LAK gives Pb₂O₃ in P2₁/c a mean atomic volume of 16.1 Å³/atom. Experimentally, it has a volume of 15.28 Å³/atom (diffraction).